{"compound": "CuPt-ordered In0.5Ga0.5As", "space_group": "R3m", "method": "WC", "volume [Å³/atom]": 25.5}
{"compound": "GeC7", "space_group": "P-43m", "method": "PET-OMAD-S (machine-learned potential)", "volume [Å³/atom]": 7.1}
{"compound": "MgMn3Se4", "space_group": "P-4m2", "method": "SevenNet-0 (machine-learned potential)", "volume [Å³/atom]": 26.5}
{"compound": "Ni3Pt2Mn", "space_group": "P4/mmm", "method": "PET-OMat-S (machine-learned potential)", "volume [Å³/atom]": 12.9}
{"compound": "ordered AlTe0.5Se0.5", "space_group": "P3m1", "method": "r2SCAN+D3(BJ)", "volume [Å³/atom]": 28.0}
{"compound": "ZrSi2", "space_group": "I4/mmm", "method": "PBE", "volume [Å³/atom]": 16.5, "experiment": "ZrSi2 (Cmcm): volume 16.79 Å³/atom (diffraction)"}
{"compound": "Pb2SnSe4", "space_group": "Ama2", "method": "MACE-MPA-0 (machine-learned potential)", "volume [Å³/atom]": 31.1}
{"compound": "rock-salt SrS", "space_group": "Fm-3m", "system": "at 3 GPa", "method": "PBE", "volume [Å³/atom]": 26.3, "experiment": "SrS (Fm-3m) at ambient pressure: volume 27.27 Å³/atom (diffraction)"}
{"compound": "orthorhombic nickel monosilicide", "space_group": "Pnma", "method": "r2SCAN", "volume [Å³/atom]": 11.9, "experiment": "volume 12.09 Å³/atom (diffraction)"}
{"compound": "ordered Al0.75In0.25", "space_group": "Pm-3m", "method": "PBE", "volume [Å³/atom]": 19.2}
{"compound": "Ta3CN2", "space_group": "Imm2", "system": "ordering with Imm2 symmetry, 33% of pairs unlike", "method": "PBE", "volume [Å³/atom]": 11.0}
{"compound": "Hg3S2Se", "space_group": "Imm2", "method": "r2SCAN+D3(BJ)", "volume [Å³/atom]": 26.7}